Computed values

At the SevenNet-0 (machine-learned potential) level, wurtzite Si0.5Ge0.5 (P63mc) (-2.4% biaxial strain in the (0001) plane) shows an average volume per atom of 21 Å3/atom. At the PET-OMat-S (machine-learned potential) level, wurtzite AlN (P63mc) (at 2 GPa) shows an average volume per atom of 11 Å3/atom. Measurements on AlN (P63mc) at ambient pressure find a volume of 10.43 Å³/atom (diffraction). According to r²SCAN, NbIr (P4/mmm) has an average volume per atom of 16 Å3/atom. Measurements on it find a volume of 15.68 Å³/atom (diffraction). At the PET-OMat-S (machine-learned potential) level, Ba2N (R-3m) shows an average volume per atom of 37 Å3/atom. Measurements on it find a volume of 35.03 Å³/atom (293 K, diffraction). At the GFN1-xTB (tight binding) level, GaAs (-3% biaxial strain in the (001) plane) shows an average volume per atom of 23 Å3/atom. Experimentally, unstrained GaAs (F-43m) has a volume of 22.59 Å³/atom (diffraction). According to GGA-PBE, HfTaC2 (P4/mmm) has an average volume per atom of 12 Å3/atom. At the r²SCAN level, AuCu3-type ScIn3 (Pm-3m) shows an average volume per atom of 23 Å3/atom. As measured, it has a volume of 22.18 Å³/atom (diffraction). According to GGA-PBEsol, ScPbSe2 (P4/mmm) has an average volume per atom of 24 Å3/atom.